- 2H-WS2 in P63/mmc: r2SCAN+rVV10 min. optical phonon freq. at Γ (imag. as negative) 24.88 1/cm
- hexagonal gallium(III) nitride, cell parameters taken from AlN: MACE-MPA-0 (machine-learned potential) K_0 226 GPa; vs expt.: unstrained GaN (wurtzite, P63mc): bulk modulus 207 GPa (single crystal, X-ray diffraction)
- Tl2TeCl6 in Fm-3m, +2% uniaxial deformation along [001], cell otherwise fixed: PET-MAD-S 1.6 (machine-learned potential) min. optical phonon freq. at Γ (imag. as negative) -44.96 1/cm
- In2TeS in Ama2: PET-OMat-S (machine-learned potential) volume per atom 31 Å3/atom
- titanium(II) sulfide (TiS) in R-3m: r2SCAN (remark: doubtful: it includes the strain energy of another functional's geometry) formation enthalpy -1.5 eV atom⁻¹; vs expt.: TiS (P63/mmc): formation enthalpy -65 kcal/mol (298 K)
- MoVS4 in P-6m2, uniaxial strain ε = +2% along [1-100]: rev-vdW-DF2 cell parameter a 3.208 Å, length of lattice vector c 12.03 Å, theoretical density 4.314 g/cm³, mean NN distance 2.380 Å, shortest center-to-vertex distance in the V coordination polyhedron 2.353 Å, longest center-to-vertex distance in the V coordination polyhedron 2.369 Å
- RbGeBr2I in P4/mmm: PBEsol (remark: doubtful: the gap is so narrow that the bands may be crossed or inverted) calculated E_gap 0.1 eV
- face-centered cubic platinum, biaxially strained by +2.4% in the (111) plane, cell otherwise fixed: LDA density of states at the Fermi level 1.963 states/eV per atom, Fermi-surface average of v_F 4.078 10⁵ m/s, E_strain 32.67 meV/atom, mean in-plane normal stress in the tension-positive convention 13.60 GPa
- Na2In2GeS6 in Cc, uniaxial strain ε = +0.8% along [001]: PBEsol calculated E_gap 2.3 eV; vs expt.: unstrained Na2In2GeS6 (Cc): band gap 3.17 eV (powder, 298 K, UV-vis diffuse reflectance)
- HfNbN2 in C2: AM05 (remark: doubtful: it includes the strain energy of another functional's geometry) energy relative to the ordered C2/m structure 18.14 meV/atom
- strontium zirconium oxide (SrZrO3) in Imma: PBE longest center-to-vertex distance in the Zr coordination polyhedron 2.109 Å
- PZT 50/50 (Pb2ZrTiO6) in Amm2, biaxially strained by -2.25% in the (001) plane, cell otherwise fixed: MACE-MPA-0 (machine-learned potential) E_strain 12.69 meV/atom, mean in-plane normal stress in the tension-positive convention -6.349 GPa
- CuSnO2, sheet, +1.5% biaxial strain in its plane: PBEsol calculated E_gap 0.0 eV
- A15 trivanadium silicide, pressurized to 4 GPa: LDA volume per atom 12 Å3/atom; vs expt.: V3Si (Pm-3n) at ambient pressure: volume 13.03 Å³/atom (diffraction)
- TiSn2Se6, two-dimensional crystal, +3% uniaxial strain along the shortest lattice vector: LAK valence band maximum below the vacuum level 6.2 eV
- cobalt (Co) in Fm-3m: PET-OMat-S (machine-learned potential) longitudinal sound speed in the polycrystalline material 5.757 km/s, polycrystalline shear wave velocity 3.288 km/s, θ_D^el 491.0 K; vs expt.: Debye temperature 410 K (cubic); Co (P63/mmc): transverse speed of sound 3.1 km/s (293 K); Co (hcp, P63/mmc): longitudinal speed of sound 5.73 km/s (293 K)